Calculated properties

Compound	Symmetry	Case	Theory	Remark	Result	observed
Mg₄KSb₃	P4/mmm, #123	-	MACE-MPA-0 (machine-learned potential)	-	elastic constant C11 46.47 GPa; elastic constant C12 15.10 GPa; elastic constant C13 11.06 GPa; elastic constant C33 28.81 GPa; elastic constant C44 -0.70 GPa	-
CuPt₂W	Pmmm, #47	lattice fixed to that of WRh₂Cu	HSE06	-	density of states within about 0.2 eV of the Fermi level 0.530 states/eV per atom; mean Fermi velocity 5.080 10⁵ m/s	-
GaSrB₂O₆	R3̄, #148	(0001) plane strained biaxially by +1%, remaining dimensions unchanged	GGA-PBEsol	without LO-TO splitting	highest zone-center phonon 1205 cm-1	-
NaRbS	P4/nmm, #129	uniaxial strain ε = -0.5% along [001]	r²SCAN	-	volume 27.7 Å³/atom	unstrained NaRbS (P4/nmm): volume 27.78 Å³/atom (diffraction)
Hg₃BeTeS₃	R3m, #160	uniaxial strain ε = -2.4% along [11̄00]	MACE-MPA-0 (machine-learned potential)	without LO-TO splitting	highest zone-center phonon 452 cm-1	-
Be2SSe	I-42d	-	r²SCAN	without LO-TO splitting	highest zone-center phonon 635 cm-1	-
TiSn₂S₂Se₄	P3̄m1, #164	(0001) plane strained biaxially by -1.5%	r²SCAN+D3(BJ)	-	strain normal to the (0001) plane 0.955 %	-
GaInSb₂O₈	P1̄, #2	-	r²SCAN	-	volume 11.5 Å³/atom	-
CaSc2Au3	P4/mmm	-	r²SCAN	-	volume 20.7 Å³/atom	-
ordered Ta₀.₅Nb₀.₅W₃	Cmmm, #65	-	PET-OMat-S (machine-learned potential)	-	lowest optical phonon at the zone centre (negative if imaginary) 138.5 cm⁻¹	-
Co₄N	Pm3̄m, #221	(001) plane strained biaxially by +0.8%	GGA-PBEsol	-	density of states within about 0.2 eV of the Fermi level 1.329 states/eV per atom; spin polarisation near the Fermi level -79.40 %; largest spin moment on one atom 1.932 μB; energy relative to the unstrained cell 1.981 meV/atom; mean in-plane stress, positive in tension 3.920 GPa	Co4N (Pm-3m): ordered moment 1.43 μB (film, for Co, 300 K, XMCD)
ZnIrTiMg	F4̄3m, #216	-	PET-OMAD-S (machine-learned potential)	-	lowest optical phonon at the zone centre (negative if imaginary) 116.0 cm⁻¹	-
ordered ZnS₀.₅Se₀.₅	R3m, #160	(0001) plane strained biaxially by -1%	optB88-vdW	-	energy relative to the unstrained cell 1.759 meV/atom; mean in-plane stress, positive in tension -1.197 GPa	-
SbSO₃F	P2₁/m, #11	-	LDA	-	volume 15.4 Å³/atom	-
Os₂Ca₂Si₂C	C2/m, #12	-	r²SCAN+SOC	-	density of states within about 0.4 eV of the Fermi level 0.345 states/eV per atom	-
ordered Ba₀.₅Ca₀.₅N₂	C2, #5	(001) plane strained biaxially by -1%	r²SCAN+D3(BJ)	-	density of states within about 0.2 eV of the Fermi level 0.460 states/eV per atom	-